Formula  Symmetry  Case  expt.  Theory  Remark  Result
orthorhombic Sr<sub>2</sub>Pd<sub>3</sub>AsP<sub>2</sub>  No. 71  neutral vacant strontium site (next to 4 As, 2 P and 8 Pd), 32-site supercell, all Δμ = 0 relative to the elemental phases  -  rev-vdW-DF2  doubtful: it includes the strain energy of another functional's geometry  energy of formation 3.90 eV
cubic CuBC<sub>4</sub>N<sub>4</sub>  No. 215  silver dopant on a copper site, 1 of 4 replaced  -  HSE  -  substitution energy 0.81 eV
cubic Cs<sub>4</sub>ClF<sub>3</sub>  No. 221  -  -  GGA-PBEsol  -  cell volume per atom 31.1 Å^3/atom
K2AgAs  Cmcm  Mn substituting for Ag, 25% Mn  -  optB88-vdW  doubtful  theoretical largest energy gap near the Fermi level 0.450 eV
monoclinic Ga<sub>2</sub>Al<sub>3</sub>SbP<sub>4</sub>  No. 8  -  -  MACE-MPA-0 (machine-learned potential)  -  v<sub>L</sub> (polycrystal) 6.192 km s⁻¹; aggregate shear-wave velocity V<sub>S</sub> 3.345 km s⁻¹; Debye temperature Θ<sub>D</sub> from the average sound velocity 394.9 K
trigonal BiSF  No. 156  nanosheet, layer count 1  -  HSE06+D3  doubtful  ionization potential (IP) 7.63 eV
K2NaRhF6  Fm-3m  Ir substituting for Rh, 1 in 4  -  RS-DDH  -  theoretical largest energy gap near the Fermi level 6.420 eV; theoretical HOMO-LUMO energy gap ΔE<sub>HL</sub> 6.420 eV
tetragonal TaCo<sub>8</sub> (1 1 0)  No. 139  d<sub>slab</sub> = 10.6 Å  -  PBEsol+DMFT  -  largest screened d-shell local moment in the paramagnetic phase 1.457 μ_B; largest instantaneous d-electron local moment 1.804 μ_B
trigonal CsVS<sub>2</sub>O<sub>8</sub>  No. 147  neutral vacant oxygen site (4-fold site), 36-atom host supercell  -  GGA-PBEsol  -  average outward breathing displacement of the defect's nearest neighbours -0.082 Å; maximum host-atom displacement 0.082 Å
triclinic Si<sub>27</sub>PC<sub>4</sub>  No. 1  near configuration  -  HSE  -  electronic DOS in a window of about ±0.4 eV centered on the Fermi energy 0.115 states/eV per atom
cubic Sc<sub>2</sub>MnS<sub>4</sub>  No. 227  neutral manganese on the scandium site, 28-site supercell, all Δμ = 0 relative to the elemental phases  -  MACE-MPA-0 (machine-learned potential)  not the ground state  energy of formation 3.54 eV
L12 PtCu<sub>3</sub>  -  silicon dopant on a platinum site, 1 of 8 replaced  -  LDA  -  electronic DOS in a window of about ±0.4 eV centered on the Fermi energy 0.320 states/eV per atom
orthorhombic Zr<sub>3</sub>Ti<sub>2</sub>N<sub>5</sub> (0 1 0)  No. 71  d<sub>slab</sub> = 4.4 Å  -  GGA-PBEsol  -  theoretical band gap 0.00 eV
rhombohedral In<sub>6</sub>NP<sub>4</sub>As  No. 146  neutral vacant indium site (site 4 of 4), 24-site supercell, all Δμ = 0 relative to the elemental phases  -  r²SCAN  -  energy of formation 4.69 eV
orthorhombic ScMnAlS<sub>4</sub>  No. 74  neutral scandium on the manganese site, 28-site supercell, all Δμ = 0 relative to the elemental phases  -  LDA  doubtful: it includes the strain energy of another functional's geometry  energy of formation -4.28 eV
CuAu-ordered CuInS2  P-4m2  Ag substituting for In, 1 in 8  -  SevenNet-l3i5 (machine-learned potential)  -  substitution energy 1.36 eV
rhombohedral MgZn<sub>3</sub>Se<sub>3</sub>Te  No. 160  -  -  r²SCAN  -  theoretical largest energy gap near the Fermi level 1.236 eV; theoretical HOMO-LUMO energy gap ΔE<sub>HL</sub> 1.236 eV
rhombohedral AgAlSe<sub>2</sub>  No. 166  -  AgAlSe2 (I-42d): band gap = 2.55 eV  TASK  -  theoretical direct band gap 2.585 eV
rhombohedral KAg<sub>3</sub>ZrSe<sub>3</sub>S  No. 160  -  -  MS-PBEl  -  average electron effective mass 0.29 mₑ
orthorhombic V<sub>11</sub>Fe (0 0 1)  No. 71  d<sub>slab</sub> = 18.6 Å  -  HISS  -  electronic DOS in a window of about ±0.2 eV centered on the Fermi energy 0.864 states/eV per atom
triclinic CsGaCl<sub>3</sub>  No. 2  -  -  GGA-PBEsol  -  m<sub>h</sub>* (harmonic average over directions) 1.889 mₑ; Hill-averaged shear modulus G<sub>H</sub> 2.91 GPa; VRH Young's modulus 7.76 GPa; Hill-averaged Poisson ratio 0.332; v<sub>L</sub> (polycrystal) 1.960 km s⁻¹
monoclinic Si  No. 11  neutral helium at an interstitial site, 36-site supercell, all Δμ = 0 relative to the elemental phases  -  r²SCAN  -  energy of formation 0.24 eV
hexagonal Sc<sub>2</sub>Zn<sub>3</sub>Al  No. 194  neutral vacant zinc site, 36-atom host supercell  -  r²SCAN  -  average outward breathing displacement of the defect's nearest neighbours -0.014 Å; maximum host-atom displacement 0.099 Å
rhombohedral Na<sub>3</sub>HgF<sub>6</sub>  No. 146  neutral vacant sodium site (site 1 of 3), 30-atom host supercell  -  r²SCAN+D4  doubtful: the average over energy may be far from the value at the Fermi level itself, and can even change the other way  electronic DOS in a window of about ±0.4 eV centered on the Fermi energy 0.566 states/eV per atom
tetragonal Ti<sub>2</sub>MoPd  No. 123  hafnium dopant on a molybdenum site, 1 of 8 replaced  -  HSE  -  electronic DOS in a window of about ±0.4 eV centered on the Fermi energy 0.503 states/eV per atom
orthorhombic HfTi<sub>2</sub>SiO<sub>8</sub>  No. 65  -  -  LDA+U  -  theoretical band gap 2.01 eV
tetragonal CaMgIn  No. 139  neutral vacant indium site, 30-atom host supercell  -  HISS  -  electronic DOS in a window of about ±0.4 eV centered on the Fermi energy 0.480 states/eV per atom
NiWO4  P2/c  Sb substituting for Ni, 1 in 4  -  r²SCAN  not the ground state  unit-cell parameter a 4.732 Å; b-axis lattice constant 5.688 Å; lattice constant c 5.015 Å; average distance from the dopant site to its 6 nearest neighbors 2.199 Å; lattice volume change on a per-atom basis 6.072 %
cubic CoNiCuSi  No. 216  manganese dopant on a cobalt site, 1 of 8 replaced  -  r²SCAN  -  electronic DOS in a window of about ±0.4 eV centered on the Fermi energy 0.460 states/eV per atom; spin polarization P close to the Fermi level -15.58 %
rhombohedral La<sub>2</sub>NiTiO<sub>6</sub>  No. 148  -  -  r²SCAN  not the ground state; doubtful  average electron effective mass 1.23 mₑ
Pt4Cu5Ge  P-1  -  -  PET-OMat-S (machine-learned potential)  without LO-TO splitting  highest Γ-point phonon frequency 218 1/cm
rhombohedral MgCd<sub>4</sub>S<sub>2</sub>Te<sub>3</sub> (11-20)  No. 160  d<sub>slab</sub> = 6.6 Å  -  GGA-PBEsol  -  ionization potential (IP) 5.53 eV